epsilon-InSe; HSE06; calculated band gap E_g 0.92 eV [observed: band gap = 1.31 eV (4 K, near-band-edge photoluminescence peak)]
chalcopyrite As2GeZn in I-42d; r2SCAN; calculated band gap E_g 0.63 eV [observed: band gap = 1.15 eV (chalcopyrite, 300 K)]
CHfN3Zr3 in Amm2, -2.4% uniaxial strain along [001]; PBEsol; calculated band gap E_g 0.00 eV
ordered In0.25Al0.75N in Cm, +3% uniaxial strain along [010], other dimensions held; PBEsol; calculated band gap E_g 2.18 eV
rutile GeO2 in P42/mnm; GW (G₀W₀@PBE); calculated band gap E_g 3.05 eV [observed: band gap = 4.68 eV (rutile, 10 K, optical absorption)]
BiSbSeTe2 in R3m, -0.75% biaxial strain in the (0001) plane; HSE06; calculated band gap E_g 0.33 eV
B3InP4 in P-43m, +2.4% uniaxial strain along [111], other dimensions held; WC; calculated band gap E_g 0.00 eV
ZrTe2 in P-3m1, +2% biaxial strain in the (0001) plane; optB88-vdW; calculated band gap E_g 0.00 eV